First-principles data

Q: What does PW91 give for cubic PtS2 (No. 205)?
A: The mean atomic volume is 17.1 Å3/atom.
In the lab, PtS2 (P-3m1) shows a volume of 18.26 Å³/atom (diffraction).

Task: estimate the GGA-PBE result for an atomically thin sheet of CrPS4 (+1% in-plane biaxial strain).
Answer: largest on-site spin moment 3.144 μ_B

Q: What does rev-vdW-DF2 give for monoclinic NbFeO2Se2 (No. 10) (spin-unpolarized)?
A: The unit cell dimension a is 5.246 Å, the b-axis length is 3.082 Å, the c-axis lattice parameter is 5.816 Å, the density ρ is 6.005 g/cm^3 and the average nearest-neighbor distance ⟨dNN⟩ is 2.129 Å.

Task: estimate the GGA-PBE result for CdGeNAs (P3m1) (on the lattice of CdGeNSb).
Answer: lowest zone-centre optic mode frequency (negative when imaginary) 69.21 cm-1

Q: What does HSE06@PBE give for Ga2Al2SbAs3 (Fmm2)?
A: The calculated Eg^dir is 1.376 eV.

Task: estimate the GGA-PBEsol result for orthorhombic SnVS4 (No. 74).
Answer: mean atomic volume 20.9 Å3/atom

Q: What does HSE06@PBE give for anatase-type SnO2 (No. 141) (biaxial ε∥ = +2.4%, (001) plane)?
A: The calculated bandgap energy is 3.06 eV.
Experimentally, unstrained SnO2 (rutile, P42/mnm) has a band gap of 3.7 eV.

Q: What does GGA-PBEsol give for monoclinic NbTi3Hf2N6 (No. 12)?
A: The electronic DOS in a window of about ±0.4 eV centered on the Fermi energy is 0.404 states/eV per atom.